First-principles data

rhombohedral SrBaTe2 (R-3m), -1.5% uniaxial deformation along [11-20] by PBEsol → energy relative to the unstrained cell 1.082 meV/atom, uniaxial stress, positive in tension -0.594 GPa
zinc-blende InN, biaxial ε∥ = +1.2%, (001) plane by PBEsol → volume 16 Å³/atom; vs observed: unstrained InN (P63mc): volume 15.39 Å³/atom (diffraction)
TiIrRhAl6 (P4mm) by PBEsol (remark: without LO-TO splitting) → highest zone-center phonon frequency 404 cm-1
L12 PtFe3 (Pm-3m) by r2SCAN → net magnetic moment 2.3 μB/atom; vs observed: saturation moment per atom 2.15 μB
Sr2Ru4Ge2AsP (Amm2), -2% biaxial strain in the (100) plane by HSEsol+SOC → calculated band gap 0.0 eV
hexagonal FeSi (P63/mmc) by PBEsol → density of states within about 0.2 eV of the Fermi level 1.082 states/eV per atom, mean Fermi velocity 2.675 10⁵ m/s, spin polarisation near the Fermi level -50.18 %, largest spin moment on one atom 1.381 μB, energy relative to the CsCl type structure 856.0 meV/atom
tetragonal AlGa3N4 (I-42m), -3% uniaxial deformation along [001] by r2SCAN → volume 11 Å³/atom
cubic InAl3Se4 (Pm-3m), +1.6% uniaxial deformation along [110] by optB88-vdW → calculated band gap 0.0 eV
trigonal Li2SiF6 (P-31m) by PBEsol → shear modulus (Hill average) 41.61 GPa, Young's modulus (Hill average) 102.8 GPa, elastic constant C11 114.0 GPa, elastic constant C12 32.78 GPa, elastic constant C13 33.53 GPa
rhombohedral CaSb2ZrO6 (R3) by TM (remark: doubtful) → hole mass (harmonic mean over directions) 9.263 m_e
tetragonal VZrGe (I4/mmm) by r²SCAN+SOC → formation energy -0.7 eV/atom
LiAgSe (Cmme) by DSH → calculated smallest direct gap 3.690 eV